compound  space group  case  experimental value  theory  remark  result
Sc4InN5 (scandium indium nitride)  R-3m, rhombohedral  +1.5% isotropic strain within the (0001) plane  -  DFT-PBEsol  -  perpendicular strain ε⊥ along the (0001) normal -0.746 %
MgGeSi  R3m  -  -  DFT-PBE  -  formation enthalpy 0.01 eV per atom
CoI2  P-3m1  -  -  DFT-HSE06  doubtful: the run may have ended in a false, metastable or unconverged electronic or spin state  maximum local spin moment 1.370 μ_B
NiAs-type CrSe  -  shear strain of +5.4% between the [1-100] and [0001] directions  -  DFT-HSE06  not the ground state  calculated energy gap 0.00 eV
Zn2SeTe  P3m1  +3% uniaxial strain along [0001]  -  PBE+D3(BJ)  -  lowest zone-center optical phonon frequency (negative if imaginary) 45.11 cm-1
CdHgZnTe3  Cm  -  -  HSE06@PBE  -  calculated energy gap 1.00 eV
Janus SnSSe  P3m1  -  -  PBE+D3(BJ)  -  calculated min. direct gap 1.232 eV
Zr3N2 (zirconium nitride)  R-3c, rhombohedral  shear strain of +3.6% between the [0001] and [1-100] directions  -  DFT-PBE  -  density of states N(E) averaged over approximately EF ± 0.2 eV 0.431 states/eV per atom; E(ε) − E(0) 6.840 meV per atom; shear stress 4.138 GPa
TiPt3Si4  Pm  -0.75% biaxial strain in the (001) plane  -  DFT-r2SCAN  -  volume 15.2 Å³ per atom
beta′-ZnAg  -  -1.5% isotropic strain within the (001) plane  unstrained ZnAg (Pm-3m): volume 15.72 Å³/atom (diffraction)  DFT-r2SCAN  -  volume 15.5 Å³ per atom
YNbO4 (yttrium niobium oxide)  P2/c, monoclinic  input structure in space group P2/c  YNbO4 (β-fergusonite, C2/c): density 5.57 g/cm³ (calculated from cell)  DFT-PBEsol  -  lattice parameter a 5.090 angstrom; b-axis lattice constant 5.394 angstrom; cell parameter along the c axis 5.281 angstrom; ρ_calc 5.662 g/cc; average nearest-neighbor distance 1.967 angstrom; cell angle beta (conventional cell) 96.11 deg
SrCa2Mn2O6 (strontium calcium manganese oxide)  I4/mmm, tetragonal  -  -  PBE+U  -  magnetization M 0.00 μB per atom
Sn3GeSi3  Cm, monoclinic  -  -  LDA+SOC  -  density of states N(E) averaged over approximately EF ± 0.4 eV 0.090 states/eV per atom
rocksalt SrTe  -  -  -  r2SCAN+D3(BJ)  -  polycrystalline shear modulus in the Voigt-Reuss-Hill approximation 23.30 GPa; VRH Young's modulus 57.61 GPa; elastic stiffness c11 88.49 GPa; elastic stiffness c12 10.40 GPa; elastic stiffness c44 16.27 GPa
Hf2SSe3  P3m1, trigonal  -  -  PBE+D3(BJ)  -  volume 23.5 Å³ per atom
CaGa5 intermetallic  F-43m, cubic  -  -  DFT-PBEsol  -  electronic DOS g(EF) 0.595 states/eV per atom